PET-MAD-S 1.6 (machine-learned potential) gives ZrTiO4 (I-4m2) (-1% biaxial strain in the (001) plane) a volume of 12.8 Å³ per atom. DFT (PBE) gives orthorhombic Pt3Cd3In2 (Pmm2) (-1.5% uniaxial strain parallel to [010]) a volume of 18.9 Å³ per atom. PET-OMat-S (machine-learned potential) predicts that tetragonal LaScAl2O6 (P4/mmm) (at p = 5 GPa) has a volume of 10.1 Å³ per atom. DFT (PBE) gives cubic CrFe12Si3 (Pm-3m) a volume of 11.1 Å³ per atom. DFT (PBEsol) gives cubic Li2PbIn (Fm-3m) a volume of 20.1 Å³ per atom. GFN1-xTB (tight binding) predicts that 14H-SiC (P3m1) ((0001)-plane biaxial strain: +1.6%) has a volume of 11.6 Å³ per atom. In the lab, unstrained SiC (P3m1) shows a volume of 10.35 Å³/atom (diffraction). GFN1-xTB (tight binding) gives cubic TiS (Fm-3m) a volume of 16.6 Å³ per atom. When TiS (R-3m) is measured, the volume is 14.86 Å³/atom (diffraction). BLYP predicts that cubic CsCdCl3 ((001)-plane biaxial strain: +1.5%) has a volume of 33.2 Å³ per atom. Experiment gives unstrained CsCdCl3 (Pm-3m) a volume of 28.12 Å³/atom (diffraction). DFT (PBEsol) predicts that orthorhombic ordered In0.5Ga0.5Se (I222) (+0.5% uniaxial strain parallel to [010]) has a volume of 24.5 Å³ per atom. DFT (PBEsol) gives BiAlO3 (R3m) (-1.5% biaxial strain in the (0001) plane) a volume of 10.9 Å³ per atom. DFT (PBEsol) predicts that tetragonal ThGeSe (I4/mmm) (+2.4% uniaxial strain parallel to [100]) has a volume of 23.6 Å³ per atom. DFT (PBE) gives orthorhombic Sn2SiGeO8 (Immm) a volume of 10.7 Å³ per atom. r2SCAN+rVV10 gives monoclinic SnWS4 (P2/m) a volume of 21.2 Å³ per atom. DFT-LDA predicts that monoclinic TaPtS4 (P2/m) has a volume of 18.6 Å³ per atom. DFT (PBEsol) predicts that orthorhombic Cs2TiCl4Br2 (Imm2) has a volume of 30.8 Å³ per atom. DFT (PBE) gives orthorhombic Cs2Au2I3Cl3 (Fmm2) a volume of 39.3 Å³ per atom. PET-OMAD-S (machine-learned potential) gives In2GaTe2Se (P3m1) (-3% biaxial strain in the (0001) plane) a volume of 25.4 Å³ per atom. DFT (PBEsol) predicts that monoclinic Cd2MnZnTe4 (Cm) has a volume of 31.9 Å³ per atom. PET-OMat-S (machine-learned potential) gives monoclinic WGeSi (Cm) (-0.8% uniaxial strain parallel to [001]) a volume of 14.5 Å³ per atom. SevenNet-0 (machine-learned potential) predicts that orthorhombic CdPdO2 (Pmna) has a volume of 14.6 Å³ per atom. MACE-MPA-0 (machine-learned potential) predicts that monoclinic Ga2O3 ((010)-plane biaxial strain: -1.5%) has a volume of 10.7 Å³ per atom. Experiment gives unstrained Ga2O3 (C2/m) a volume of 10.44 Å³/atom (273 K, diffraction). PET-OMat-S+D3(BJ) (machine-learned potential) gives monoclinic Al6Ga2P7N (Cm) a volume of 18.7 Å³ per atom. PBEsol+D3(BJ) gives tetragonal ordered InP0.6As0.4 (I-4m2) a volume of 26.2 Å³ per atom. DFT (PBEsol) predicts that IrAg2NiAl4 (Pmm2) has a volume of 14.6 Å³ per atom.